Simulation summary

* As2 Co1 Re1 (P6₃/mmc): GGA-PBEsol calculated band gap E_g 0.00 eV
* Ge1 Se1 (P6₃mc): rev-vdW-DF2 calculated band gap E_g 0.80 eV; vs observed: Ge1 Se1 (Pnma): band gap 1.13 eV (single crystal, room-temperature absorption)
* Mo1 Nb1 S8 W2 (P3m1): HSE calculated band gap E_g 0.00 eV
* Ba2 Bi2 O5 (Ima2): GGA-PBEsol calculated band gap E_g 0.99 eV
* In1 S1 Sb1 Te2 (Cm): HSE calculated band gap E_g 0.00 eV
* Cd5 Mg3 Se6 Te2 (R3m): r²SCAN calculated band gap E_g 0.71 eV
* Ba2 Ni3 Pt1 (R3̄m), -2% uniaxial deformation along [0001]: r²SCAN calculated band gap E_g 0.00 eV
* Co1 Si1 V1 (Pnma), (010) biaxial strain, ε_∥ = +3%, ε_⊥ = 0: r²SCAN calculated band gap E_g 0.00 eV
* Bi1 P4 S4 Sb3 (P1): HSE06+D3(BJ) calculated band gap E_g 1.36 eV
* Co2 Ge2 Ni1 Ru1 (P3m1): HSE03 calculated band gap E_g 0.00 eV
* Ta3W2Mo (Cmmm), -1% biaxial strain in the (100) plane: GGA-PBEsol calculated band gap E_g 0.00 eV
* ZrSeTe (P21/m), at 8 GPa: r²SCAN+D3(BJ) calculated band gap E_g 0.00 eV
* SrSe (Pm-3m), on the lattice of BaSe: r²SCAN calculated band gap E_g 1.91 eV; vs observed: unstrained SrSe (NaCl type, Fm-3m): optical gap 3.73 eV (300 K, absorption edge)
* InGaP2 (P3m1): r²SCANh calculated band gap E_g 1.41 eV; vs observed: InGaP2 (phase not stated): band gap 1.8 eV
* Mg4 S1 Se3 (Pmn2₁): DD-RSH-CAM calculated band gap E_g 4.52 eV
* Al1 Fe3 In1 Si3 (P1̄), (001) in-plane biaxial strain of -1%: HSE calculated band gap E_g 0.79 eV